First-principles data

6R-CaGe2 (R-3m) | PBEsol | atomic volume: 22.9 Å3/atom
Sb2Te3 (R-3m) | MACE-MPA-0+D3(BJ) (machine-learned potential) | atomic volume: 31.5 Å3/atom [experiment: volume 31.97 Å³/atom (302 K, diffraction)]
WMoSe4 (Pmmn) | r2SCAN+D3(BJ)-ATM | atomic volume: 20.8 Å3/atom
Sr2Pd2In (C2/c) | r²SCAN | atomic volume: 25.8 Å3/atom [experiment: volume 25.54 Å³/atom (diffraction)]
Cd2HgS2Se (P3m1) | Stillinger-Weber (force field) | atomic volume: 25.8 Å3/atom
Te2Se (C2) | LDA | atomic volume: 28.8 Å3/atom
AgBa3N (P6_3/mmc) | WC | atomic volume: 31.8 Å3/atom
Ti3AgS3 (P6_3/mmc) | LDA | atomic volume: 17.7 Å3/atom
Ti4PdPt3Sn3Si (R3m) | rSCAN | atomic volume: 18.9 Å3/atom
PdPt2Ni12 (C2/m) | MACE-MPA-0 (machine-learned potential) | atomic volume: 12.1 Å3/atom
zincblende SiGe (F-43m) | PET-OMAD-S (machine-learned potential) | atomic volume: 21.2 Å3/atom
TaNbP2 (C2) | PBEsol | atomic volume: 15.5 Å3/atom
InGa3P4 (Cm) | GFN1-xTB (tight binding) | atomic volume: 23.2 Å3/atom
Al2GaBAs4 (P-42m) | PBEsol | atomic volume: 20.3 Å3/atom
InSe (R3m) | PET-MAD-S 1.6+D3(BJ) (machine-learned potential) | atomic volume: 29.2 Å3/atom
cubic perovskite SrSnO3 | PBE | atomic volume: 13.8 Å3/atom [experiment: SrSnO3 (Pnma): volume 13.07 Å³/atom (diffraction)]